hafnium cobalt nickel silicide (HfCoNiSi2) in No. 119, Si_Co⁰ center, 25 atoms per supercell, pure elements as reference
functional: SevenNet-l3i5 (machine-learned potential)
defect formation energy: 1.56 eV

1T-TiSe2 in P-3m1, neutral O interstitial, 27-atom cell, Ti-rich
functional: DFT-LDA
remark: doubtful: it includes the strain energy of another functional's geometry
defect formation energy: -1.65 eV

lithium manganese(II) phosphate in No. 82
functional: AM05+U
maximum spin magnetic moment on a single atom: 4.623 Bohr magnetons
experiment: LiMnPO4 (olivine, Pnma): ordered moment = 5.2 μB (for Mn, neutron diffraction)

rock-salt ZrC in Fm-3m, neutral Zr vacancy, 32-atom cell, Zr-rich
functional: PET-OMat-S (machine-learned potential)
defect formation energy: 8.72 eV

yttrium scandium aluminum nitride (YSc2AlN4) in No. 10
functional: DFT (PBE)
V/N: 11.7 Å^3/atom

RbAgHfTe3 in P21/m
functional: DFT (PBEsol)
cell parameter a: 9.019 Å
unit-cell edge length b: 4.165 Å
cell parameter along the c axis: 10.79 Å
ρ: 6.694 g/cm³
average distance from each atom to its closest neighbor: 2.932 Å
lattice angle β of the conventional cell: 112.4 deg
experiment: a = 8.953, b = 4.196, c = 10.817 Å (diffraction structure determination, on the paper's own axes)

potassium lithium aluminum phosphide (K8LiAlP4) in No. 12, Ge_P center (8-fold site), 12.5% Ge substitution
functional: DFT (PBE)
cell parameter a: 18.44 Å
unit-cell edge length b: 5.700 Å
cell parameter along the c axis: 9.972 Å
mean shortest interatomic distance from the doping site: 2.538 Å
change in cell volume per atom: 2.320 %

NaMgF3 in Pnma, neutral O interstitial, 40-atom cell
functional: r2SCAN meta-GGA
maximum atomic displacement in the host lattice: 1.076 Å

Cd3TeSe2 in No. 8
functional: Stillinger-Weber (force field)
V/N: 29.7 Å^3/atom

zirconium platinum palladium germanide (Zr4PtPd3Ge4) in No. 6
functional: DFT (PBE)
V/N: 17.4 Å^3/atom

Sr-Al compound SrAl4, (100) thin film, ca. 9 Å thick, outermost strontium exchanged for lanthanum
functional: RPBE
remark: doubtful
electronic DOS in a window of about ±0.2 eV centered on the Fermi energy: 0.393 states/eV per atom

Sb4SeTe5, neutral Te vacancy (site 2 of 3) in a sheet, 20-atom cell, from the pure elements
functional: DFT (PBE)
defect formation energy: 1.20 eV

lithium palladium oxide (Li2PdO2) in No. 71, (010) face, d_slab = 5.7 Å
functional: AM05
E_vac − E_VBM: 4.17 eV

cassiterite (tin(IV) oxide), (110) face, d_slab = 13.5 Å
functional: DFT (PBEsol)
EA: 6.65 eV
experiment: SnO2 (P42/mnm): electron affinity = 4.8 eV

potassium magnesium arsenide (KMgAs) in No. 129, (100) face, d_slab = 4.6 Å
functional: RPBE
EA: 0.77 eV

TiSTe, As_Te center in a sheet, site fraction 1/12
functional: DFT-LDA
remark: doubtful: it includes the strain energy of another functional's geometry
substitutional energy: 0.71 eV